Simulation summary

At the Stillinger-Weber (force field) level, ordered ZnSe0.5Te0.5 (space group No. 160) (-2% uniaxial strain along [0001]) shows an average volume per atom of 25.4 A^3/atom. At the r²SCAN+rVV10 level, Mo1 Nb2 Se8 W1 (space group No. 44) shows an average volume per atom of 21.5 A^3/atom. At the GGA-PBE level, F6 W1 Zn1 (space group No. 148) shows an average volume per atom of 14.3 A^3/atom. According to PET-OMAD-S (machine-learned potential), C1 Hf1 N1 Ti1 (space group No. 123) (+1.5% biaxial strain in the (001) plane) has an average volume per atom of 11.0 A^3/atom. As measured, LiTaO3 (R3c) has a volume of 10.56 Å³/atom (diffraction). According to GGA-PBE, LiTaO3 (space group Pm-3m) has an average volume per atom of 12.4 A^3/atom. According to GGA-PBEsol, WMoO6 (space group Cmm2) has an average volume per atom of 13.9 A^3/atom. At the GGA-PBE level, Bi1 Ge1 Pd2 (space group No. 8) (at 5 GPa) shows an average volume per atom of 18.6 A^3/atom. According to r²SCAN, B2 Co1 Fe1 (space group No. 31) (-1.5% biaxial strain in the (010) plane) has an average volume per atom of 7.7 A^3/atom. At the optB86b-vdW level, B2 N1 P1 (space group No. 187) shows an average volume per atom of 13.1 A^3/atom. According to PET-MAD-S 1.6 (machine-learned potential), NbTaTi2Si4 (space group Pmm2) has an average volume per atom of 15.2 A^3/atom. According to r²SCAN, Hg6 S1 Se2 Te3 (space group No. 156) has an average volume per atom of 32.0 A^3/atom. Measurements on SrSnO3 (Pnma) find a volume of 13.13 Å³/atom (diffraction). According to PET-OMAD-S (machine-learned potential), cubic SrSnO3 (space group Pm-3m) has an average volume per atom of 13.4 A^3/atom. As measured, unstrained YN (Fm-3m) has a volume of 14.50 Å³/atom (diffraction). At the PET-OMat-S (machine-learned potential) level, rock-salt YN (+0.8% biaxial strain in the (001) plane) shows an average volume per atom of 14.9 A^3/atom. As measured, K1 Nb1 O3 (Amm2) has a volume of 12.94 Å³/atom (diffraction). According to MS2, K1 Nb1 O3 (space group No. 38) has an average volume per atom of 13.3 A^3/atom. At the MACE-MPA-0 (machine-learned potential) level, Ge1 In1 Sr1 (space group No. 62) (+3% uniaxial strain along [100]) shows an average volume per atom of 28.2 A^3/atom. Experimentally, O3 Sr1 Zr1 (Pnma) at ambient pressure has a volume of 13.79 Å³/atom (diffraction). At the GGA-PBE level, O3 Sr1 Zr1 (space group No. 221) (at 5 GPa) shows an average volume per atom of 14.2 A^3/atom. At the LDA level, half-Heusler TiRuSb (space group No. 216) shows an average volume per atom of 18.3 A^3/atom. At the optB88-vdW level, ordered ZnSe0.8Te0.2 (space group No. 44) shows an average volume per atom of 25.0 A^3/atom. According to PET-OMat-S (machine-learned potential), C3 Ti1 V4 (space group No. 194) (at 5 GPa) has an average volume per atom of 10.6 A^3/atom. According to GGA-PBEsol, Ge1 Hf1 O8 Si2 (space group No. 6) (+3% biaxial strain in the (010) plane) has an average volume per atom of 9.8 A^3/atom. Experimentally, unstrained Mn1 S1 (F-43m) has a volume of 21.95 Å³/atom (diffraction). At the GGA-PBEsol level, Mn1 S1 (space group No. 166) (-0.8% biaxial strain in the (0001) plane) shows an average volume per atom of 15.8 A^3/atom. At the PBE+D3(BJ) level, S5 Se3 Sn1 Ta1 Zr2 (space group No. 156) shows an average volume per atom of 21.8 A^3/atom. When GeO2 (P3121) is measured, the volume is 13.54 Å³/atom (298 K, diffraction). At the GGA-PBE level, alpha-quartz GeO2 (space group P3121) shows an average volume per atom of 14.3 A^3/atom. Experimentally, unstrained B2 Lu1 Os3 (P6/mmm) has a volume of 13.16 Å³/atom (diffraction). At the r²SCAN level, B2 Lu1 Os3 (space group No. 191) (+0.8% biaxial strain in the (10-10) plane) shows an average volume per atom of 13.2 A^3/atom. At the PET-OMAD-S (machine-learned potential) level, BaCaTi2O6 (space group P4/mmm) (P4/mmm order with 33% unlike pairs) shows an average volume per atom of 11.9 A^3/atom. At the r²SCAN level, Pb1 Si11 (space group No. 156) shows an average volume per atom of 21.5 A^3/atom. Experimentally, unstrained H2O (I41/amd) has a volume of 6.20 Å³/atom (diffraction). According to PBE+D3(BJ), ice VIII (H2O) (+0.5% biaxial strain in the (001) plane) has an average volume per atom of 6.3 A^3/atom. According to GGA-PBEsol, ordered PbGe0.25Sn0.75 (space group No. 8) has an average volume per atom of 36.3 A^3/atom. According to MACE-MPA-0 (machine-learned potential), Li4 O4 Zr1 (space group No. 63) has an average volume per atom of 11.2 A^3/atom. At the PET-MAD-S 1.6+D3(BJ) (machine-learned potential) level, Al5 Ga1 N6 (space group No. 156) shows an average volume per atom of 10.5 A^3/atom. According to SevenNet-l3i5 (machine-learned potential), C1 N1 Ta1 Ti1 (space group No. 160) (at 6 GPa) has an average volume per atom of 10.3 A^3/atom. In experiments on unstrained TiO2 (P42/mnm), the volume is 10.39 Å³/atom (300 K, diffraction). At the Buckingham (force field) level, rutile TiO2 (space group P42/mnm) (-1.5% biaxial strain in the (001) plane) shows an average volume per atom of 9.9 A^3/atom.